Calculated properties

DFT-PBEsol gives zirconium titanate in I4$_1$/a a calculated E$_{gap}$ of 3.19 eV. As measured, ZrTiO4 (alloy, Pbcn) has a band gap of 3.65 eV (diffuse reflectance at room temperature). DFT-r2SCAN gives hafnium(IV) selenide in P2$_1$/c a calculated E$_{gap}$ of 0.88 eV. As measured, HfSe2 (phase not stated) has a band gap of 1.13 eV (indirect, bulk). LAK gives Ca$_2$PbSnO$_6$ in C2/m a calculated E$_{gap}$ of 1.42 eV. DFT-HSE06 predicts that MgZnSe$_2$ in R3m has a calculated E$_{gap}$ of 2.77 eV.